| Crystal | Symmetry | System | Theory | Remark | Result | expt. |
|---|---|---|---|---|---|---|
| LiLu2NbO6 | R3 | - | r2SCAN meta-GGA | - | a 5.444 angstrom; unit cell dimension c 14.77 angstrom; density 7.172 g cm⁻³; mean nearest-neighbour distance 2.005 angstrom | - |
| F₄Rb₂V | I4/mmm | - | r2SCAN meta-GGA | - | total magnetic moment per atom 0.00 μB per atom | - |
| Ag₂GeLaSi | I4mm | +2.4% biaxial strain in the (001) plane | SevenNet-0 (machine-learned potential) | - | softest optical mode frequency at q = 0 (negative if unstable) 56.14 cm^-1 | - |
| AlGaRu₂ | Fm3̄m | - | MGGAC | - | computed band gap 0.00 eV | - |
| Br₃Cl₂In₃Tl₂ | Cm | - | HSE06 hybrid DFT | - | computed band gap 2.20 eV | - |
| CsSbSn | R3m | - | PET-OMat-S+D3(BJ) (machine-learned potential) | - | V/N 41.0 Å3/atom | - |
| CdSeSnTe₃Tl₂ | Cm | - | DFT (PBEsol) | - | formation energy per atom -0.24 eV/atom | - |
| CuNb₄ | Fmmm | - | DFT (PBEsol) | - | V/N 16.4 Å3/atom | - |
| O₂Ti | P2₁/c | on the lattice of HfO2 | PBEsol+DMFT | - | largest lasting magnetic moment of any d shell in the paramagnetic regime 0.000 Bohr magnetons; largest instantaneous d-shell magnetic moment 1.164 Bohr magnetons | - |
| Te | P3₁21 | +1% uniaxial strain along [0001] | QSGW | - | computed direct gap Eg,dir 1.097 eV | unstrained Te (P3121): band gap 0.33 eV |
| Cs2MgH4 | I4/mmm | +0.8% uniaxial strain along [100] | r2SCAN meta-GGA | - | E_strained − E_unstrained 0.117 meV per atom; σ (uniaxial, tension positive) 0.242 GPa | - |
| AgHgLiSiTe₄ | I4̄ | - | PBEsol+D3(BJ) | - | effective mass of electrons 0.10 mₑ | - |
| InAl4N2As3 | I-4m2 | - | HSE06 hybrid DFT | - | V/N 17.6 Å3/atom | - |
| Ni₅Ta | F4̄3m | - | EAM (force field) | without LO-TO splitting | highest Γ-point phonon frequency 463 cm^-1 | - |
| ZrVRu2 | P4/mmm | - | DFT-LDA | - | formation energy per atom -0.30 eV/atom | - |
| BiS₄Sc₂ | C2/m | - | DFT (PBEsol) | - | softest optical mode frequency at q = 0 (negative if unstable) -49.19 cm^-1 | - |
| HRbS | Cmcm | +2% biaxial strain in the (001) plane | r2SCAN meta-GGA | - | distance from S to its farthest first-shell neighbor 1.347 angstrom; strain component in the direction normal to (001) -1.361 % | - |
| CsNdS₂ | P6₃/mmc | at 2 GPa | LDA+U | - | maximum site-projected spin moment 2.957 Bohr magnetons | - |
| 3R-S₂W | - | +3.6% shear strain between [11-20] and [1-100] | rVV10 | - | softest optical mode frequency at q = 0 (negative if unstable) 276.9 cm^-1 | - |
| Ag₃Sc₂ | I4/mmm | - | r2SCAN meta-GGA | - | formation energy per atom -0.28 eV/atom | - |
| Al₄AsIn₂P₅ | P3m1 | - | DFT (PBEsol) | doubtful | lattice thermal conductivity κL along c at 300 K 10.66 W m-1 K-1 | - |
| Ru₂VZn | P4/mmm | - | PET-MAD-S 1.6 (machine-learned potential) | - | softest optical mode frequency at q = 0 (negative if unstable) 124.7 cm^-1 | - |
| AlNaP₂Se₆ | C2 | - | rVV10 | - | V/N 25.0 Å3/atom | - |
| HgS₂Zn | Pmn2₁ | -0.75% biaxial strain in the (001) plane | HSE06 hybrid DFT | - | computed direct gap Eg,dir 1.500 eV | - |
| Co₂HfSi₂ | I4/mmm | +1.5% biaxial strain in the (100) plane | r2SCAN meta-GGA | - | softest optical mode frequency at q = 0 (negative if unstable) 136.8 cm^-1 | - |
| Cu₃S₂Te₂Ti | Cmm2 | - | DFT-LDA | - | computed band gap 0.00 eV | - |
| As₂SbZn | Cm | - | SG4 | - | density of states within about 0.2 eV of the Fermi energy 0.387 states/eV per atom | - |
| HfNb₄ | R3̄m | on the lattice of TiNb4 | r2SCAN meta-GGA | without LO-TO splitting | highest Γ-point phonon frequency 195 cm^-1 | - |
| Au₂MoPt₂ | P3̄m1 | -1% uniaxial strain along [1-100] | EAM (force field) | - | softest optical mode frequency at q = 0 (negative if unstable) 27.97 cm^-1 | - |
| VFe3 | Pm-3m | -0.5% uniaxial strain along [111] | r2SCAN+SOC | doubtful | density of states within about 0.2 eV of the Fermi energy 0.868 states/eV per atom; maximum site-projected spin moment 2.402 Bohr magnetons; largest orbital moment magnitude on any atom 0.068 Bohr magnetons | - |
| Be3Cd2Zn2Te7 | R3m | - | r2SCAN meta-GGA | - | direction-averaged hole mass mh (harmonic mean) 0.397 mₑ | - |
| Ag₃Te₄V | P4̄3m | -1% biaxial strain in the (110) plane | HSE06 hybrid DFT | - | softest optical mode frequency at q = 0 (negative if unstable) 33.07 cm^-1 | - |